Simulation summary

LiPtInGa (F-43m) | DFT (PBEsol) | minimum optical phonon frequency ω_min at the Γ point (imaginary modes negative): 117.6 cm-1
CoNiGe4 (R-3m) | DFT (PBE) (remark: doubtful: it includes the strain energy of another functional's geometry) | enthalpy of formation: -0.16 eV atom⁻¹
Cu2GaAlO4 (P-3m1) | DFT (r2SCAN) (remark: doubtful) | harmonic average of the effective mass of holes over crystal directions: 4.149 m₀
ZrTiSn2S8, freestanding sheet, ε_biax = +2% in plane | DFT (PBE) | total energy per atom referenced to zero strain: 7.146 meV/atom | average in-plane stress σ2D (+ tensile, − compressive): 1.495 N/m
La3ReO8 (Cmcm) | DFT (PBE) | enthalpy of formation: -2.82 eV atom⁻¹
HgFeAl4O8 (F-43m) | DFT (PBEsol) | density ρ: 5.689 g/cc | avg. NN distance rNN: 1.949 Å | cell parameter a: 8.315 Å | avg. NN distance at the O site (4 neighbors): 1.970 Å
MgScS2I (I-4m2) | LDA (VWN) | theoretical min. direct gap: 2.014 eV
PbCl2-type ThO2 | DFT (r2SCAN) | static εr: 36.0 [lab value: ThO2 (Fm-3m): static permittivity 18.9 (298 K)]
NbTaTi2Si4 (Pmm2) | DFT (PBEsol) | electronic density of states near the Fermi level (within about 0.2 eV): 0.536 states/eV per atom
PbGe5C2 (P3m1) | vdW-DF | electronic density of states near the Fermi level (within about 0.4 eV): 0.202 states/eV per atom
PbSi3Ge4 (Pmm2) | DFT (PBEsol) | theoretical electronic band gap: 0.00 eV
1T-CrSe2 | optB88-vdW | electronic density of states near the Fermi level (within about 0.2 eV): 0.589 states/eV per atom | avg. Fermi velocity vF: 3.756 10⁵ m/s | electron spin polarization in an energy window around EF: 63.34 % | highest spin magnetic moment among all atomic sites: 2.576 Bohr magnetons
MgScSe2I (I-4m2), +1.5% [001]/[100] shear strain | DFT (PBEsol) (remark: without LO-TO splitting) | top zone-centre optical mode: 295 cm-1
rocksalt ScP (Fm-3m), at p = 12 GPa | DFT (PBEsol) | electronic density of states near the Fermi level (within about 0.2 eV): 0.134 states/eV per atom
As2O2BrI (P4mm) | PBE+D3 | enthalpy of formation: -0.74 eV atom⁻¹
CdI2-type HfS2, ε = +2% along [1-100], all other strain components zero | DFT (LDA) | harmonic average of the effective mass of holes over crystal directions: 0.654 m₀
cubic perovskite BaTiO3, under uniaxial strain of -1.2% in the [110] direction | PET-OMat-S (machine-learned potential) | V/N: 13.0 Å^3/atom [lab value: unstrained BaTiO3 (Pm-3m): volume 12.87 Å³/atom (diffraction)]
Li2AgAl (Fm-3m) | DFT (PBEsol) | theoretical electronic band gap: 0.00 eV
VTaSi4 (Amm2) | DFT (PBE) | V/N: 14.2 Å^3/atom
MoSTe, freestanding sheet | DFT (LDA) (remark: doubtful) | electron affinity (EA): 3.51 eV
ordered Hf0.5Zr0.5N (P-6m2), under biaxial strain of +0.75% in the (10-10) plane | DFT (r2SCAN) | electronic density of states near the Fermi level (within about 0.2 eV): 0.256 states/eV per atom
HfNbC2 (P4/mmm), on the lattice of TaNbC2 | PET-OMat-S (machine-learned potential) | bulk modulus B: 318 GPa
TiTaNbC3 (P-3m1), P-3m1-type order, 0% pairs of dissimilar atoms | SevenNet-l3i5 (machine-learned potential) | E − E(P3m1 ordering): 10.41 meV/atom
ordered Cd0.5Zn0.5Te (P3m1) | DFT (PBEsol) | bulk modulus B: 45 GPa
NaCrSe2 (C2/m), at p = 3 GPa | hybrid DFT (HSE06) (remark: not the ground state) | theoretical electronic band gap: 1.35 eV
Co2Si (P63/mmc), at p = 3 GPa | WC | electronic density of states near the Fermi level (within about 0.2 eV): 0.906 states/eV per atom
PbSc2ZrO6 (R32), at p = 12 GPa | DFT (PBEsol) | cell parameter a: 5.561 Å | c-axis length: 13.19 Å | density ρ: 6.833 g/cc | avg. NN distance rNN: 2.028 Å | min. Sc–1NN distance: 1.997 Å | longest Sc bond length in the first coordination shell: 2.096 Å
InBiS2 (P3m1), at p = 1.5 GPa | rev-vdW-DF2 | V/N: 34.3 Å^3/atom
SnSb2Te4, freestanding sheet, +1.5% in-plane uniaxial strain perpendicular to the shortest lattice vector | DFT (LDA) | valence band maximum below the vacuum level: 5.12 eV
SbI3Cl8 (P-1), under uniaxial strain of -0.5% in the [100] direction | PBE+D3(BJ) | minimum optical phonon frequency ω_min at the Γ point (imaginary modes negative): 38.31 cm-1
Ti2NbN3 (Immm) | MACE-MPA-0 (machine-learned potential) | V/N: 10.0 Å^3/atom
ScTaO4 (P-4m2) | DFT (LDA) (remark: without LO-TO splitting) | top zone-centre optical mode: 695 cm-1